Simulation summary

Q: What does HSE06 hybrid DFT give for a (100) slab of gallium aluminum arsenide (GaAl<sub>2</sub>As<sub>3</sub>) in #119 (thickness t = 6.0 Å)?
A: The ionization energy is 5.68 eV.

Task: estimate the GGA-PBE result for the Pb<sub>In</sub> defect in indium gallium aluminum antimonide (InGaAlSb<sub>3</sub>) in #156 (+1% biaxial strain in the (0001) plane (indexed on the ordered cell), 1 in 4).
Answer: substitution energy 0.80 eV

Task: estimate the MACE-MPA-0 (machine-learned potential) result for the Ni-Au-In compound Ni<sub>3</sub>AuIn<sub>2</sub> in #107.
Answer: shear modulus (Hill average) 18.80 GPa, Young's modulus (Hill average) 52.89 GPa, elastic constant C11 123.3 GPa, elastic constant C12 65.70 GPa, elastic constant C13 83.14 GPa and elastic constant C33 150.4 GPa

Q: What does DFT-LDA give for the (11-20) surface of Sn2CGe in R3m (5.9 Å film)?
A: The electron affinity is 4.31 eV.

Task: estimate the GGA-PBEsol result for the v<sub>Si</sub>[0] defect (next to 1 Sc and 3 Te) in ScSi<sub>2</sub>NbTe<sub>8</sub> in #8 (36-atom supercell).
Answer: mean outward shift of the defect site's first shell of neighbours -0.011 Å and largest shift of a host atom 0.213 Å

Task: estimate the r2SCAN+rVV10 result for the (11-20) surface of SnSi2 in P3m1 (8.3 Å film, hydrogen-capped).
Answer: ionization energy 4.77 eV

Q: What does PW91 give for a (010)-cut slab of TiGeSi (film thickness ~8 Å, plane indexed on the ordered lattice, Sn replacing the outermost Ge atoms)?
A: The density of states within about 0.2 eV of the Fermi level is 0.645 states/eV per atom.

Q: What does HSE06@PBE give for a (11-20)-cut slab of barium strontium oxide (BaSrO<sub>2</sub>) (thickness ≈ 8 Å, indexed as {110} in the underlying cubic cell)?
A: The ionization energy is 4.10 eV.

Q: What does GGA-PBEsol give for zinc silicon nitride in #160 (remark: without LO-TO splitting)?
A: The top optical phonon is 1000 cm-1.

Q: What does DFT-LDA give for a neutral O interstitial in Hf2Se3Te in P21/m (24-atom cell)?
A: The theoretical gap between filled and empty levels is 0.000 eV.

Task: estimate the DFT-LDA result for titanium vanadium cobalt silicide (TiVCo<sub>2</sub>Si<sub>2</sub>) in #11.
Answer: volume 11.8 Å³/atom

Task: estimate the GGA-PBE result for the (010) surface of HfO2 in Pca21 (10.1 Å film).
Answer: electron affinity 3.53 eV
In the lab, HfO2 (phase not stated) shows an electron affinity of 2.5 eV.

Task: estimate the GGA-PBE result for the (11-20) surface of ZrN in P63/mmc (11.1 Å film).
Answer: theoretical band gap 0.00 eV
When bulk ZrN (Fm-3m) is measured, the band gap is 0 eV (a metal, no gap).

Q: What does PET-OMat-S (machine-learned potential) give for the La<sub>Y</sub> defect (20-fold site) in yttrium cobalt boride (YCo<sub>4</sub>B) in #191 (site fraction 1/6)?
A: The substitution energy is 0.48 eV.

Q: What does GGA-PBEsol give for a (101) slab of YTi<sub>2</sub>S<sub>4</sub>I in #123 (thickness t = 8.3 Å)?
A: The surface energy is 0.12 J/m2.

Q: What does DFT-LDA give for a sheet of 2H-SnS2 in P-3m1 (4 layers)?
A: The ionization energy is 6.88 eV.
Experimentally, SnS2 (P-3m1) has an ionisation energy of 6.44 eV (single crystal, 300 K, slight surface contamination, possible band bending, XPS).